First-principles data

According to DFT (PBEsol), NbWSnP in Imm2 has a bulk modulus of 174 GPa.

According to PET-OMAD-S (machine-learned potential), Al<sub>4</sub>As<sub>3</sub>Bi in P-43m has a bulk modulus of 59 GPa.

According to DFT (PBEsol), Hf<sub>3</sub>TiC<sub>2</sub>N<sub>2</sub> in Pmm2 has a bulk modulus of 262 GPa.

According to DFT (PBEsol), Al<sub>4</sub>AsSb<sub>3</sub> in I-42m has a bulk modulus of 58 GPa.

According to DFT (r2SCAN), YAg in P6<sub>3</sub>/mmc has a bulk modulus of 61 GPa. Measurements on YAg (Pm-3m) find a bulk modulus of 70.1 GPa (single crystal, from measured single-crystal elastic constants).

According to PET-OMat-S (machine-learned potential), TiW<sub>2</sub>MoSi<sub>8</sub> in Cmmm has a bulk modulus of 188 GPa.

According to DFT (PBEsol), Cd4S2SeTe in Amm2 has a bulk modulus of 53 GPa.

At the PET-OMat-S (machine-learned potential) level, NbRu<sub>5</sub>Al<sub>4</sub> in P4/mmm shows a bulk modulus of 200 GPa.

According to rVV10, W<sub>3</sub>MoO<sub>8</sub> in Pmm2 has a bulk modulus of 109 GPa.

At the hybrid DFT (HSE06) level, Hf<sub>2</sub>V<sub>3</sub>Mn in R-3m shows a bulk modulus of 179 GPa.

At the hybrid DFT (HSE06) level, BaY<sub>2</sub>O<sub>4</sub> in Fd-3m shows a bulk modulus of 112 GPa.

According to DFT (PBEsol), In<sub>3</sub>P<sub>2</sub>Sb in Cm has a bulk modulus of 56 GPa.